DFT results

When Bi2Te3 (R-3m) is measured, the smallest direct gap is 0.18 eV.
Task: estimate the HSE06+D3(BJ) result for rhombohedral dibismuth tritelluride (Bi2Te3) [R-3m, no. 166].
Answer: computed lowest direct bandgap 0.552 eV

Measurements on bulk Ta2O5 (Amm2) find a band gap of 4.0 eV (powder, diffuse reflectance).
Task: estimate the GGA-PBEsol result for the (010) surface of orthorhombic ditantalum pentoxide (Ta2O5) [Pmmn, no. 59] (t_film = 6.6 Å).
Answer: computed lowest direct bandgap 2.856 eV

Task: estimate the HSE06@PBE result for an orthorhombic Na2MgCl4(100) slab [Pbam, no. 55] (t_film = 6.9 Å).
Answer: computed lowest direct bandgap 5.308 eV

As measured, bulk Ga2O3 (β, C2/m) has a smallest direct gap of 4.9 eV (ARPES).
Q: What does HSE06@PBE give for a beta-gallium sesquioxide(100) slab (t_film = 17.9 Å)?
A: The computed lowest direct bandgap is 3.981 eV.

In experiments on CuInTe2 (I-42d), the band gap is 0.95 eV.
Task: estimate the GGA-PBE result for CuInTe2 [I-42d].
Answer: computed lowest direct bandgap 0.150 eV

Task: estimate the PBEsol+U result for beta-copper aluminum dioxide.
Answer: computed lowest direct bandgap 1.056 eV

Task: estimate the r²SCAN result for a trigonal AlGa2As3(11-20) slab [P3m1, no. 156] (t_film = 10.0 Å).
Answer: computed lowest direct bandgap 1.486 eV

Task: estimate the GGA-PBE result for a tetragonal LaSi2TaO8(100) slab [I-4m2, no. 119] (t_film = 6.9 Å).
Answer: computed lowest direct bandgap 3.177 eV

Task: estimate the HSE result for a slab cut parallel to the (100) plane of Al5P3As2 (~8 Å thick ({110} of the parent cubic lattice), outermost As replaced by Sb).
Answer: computed lowest direct bandgap 1.909 eV

Q: What does HSE03 give for tetragonal AlSnN2Br [I-4m2, no. 119]?
A: The computed lowest direct bandgap is 1.355 eV.

Q: What does HSE06@PBE give for the (010) surface of monoclinic NaOH [P21/m] (8.4 Å film)?
A: The computed lowest direct bandgap is 4.323 eV.

Q: What does PBE0@PBE give for a freestanding sheet of trigonal InGaSe2 [P3m1, no. 156] (3L)?
A: The computed lowest direct bandgap is 1.994 eV.

Q: What does HSE06@PBE give for Ge2SeTe [Pmc21]?
A: The computed lowest direct bandgap is 1.151 eV.

Task: estimate the r2SCAN+D4 result for a monoclinic Cd2ZnS3(100) slab [C2, no. 5] (t_film = 6.0 Å).
Answer: computed lowest direct bandgap 2.353 eV

Q: What does r2SCAN+rVV10 give for a rhombohedral Hg2SeTe(11-20) slab [R3m, no. 160] (t_film = 11.2 Å)?
A: The computed lowest direct bandgap is 0.523 eV.

Q: What does HSE06@PBE give for a hexagonal InGaAlAs3(10-10) slab [P6_3mc, no. 186] (t_film = 7.1 Å)?
A: The computed lowest direct bandgap is 1.653 eV.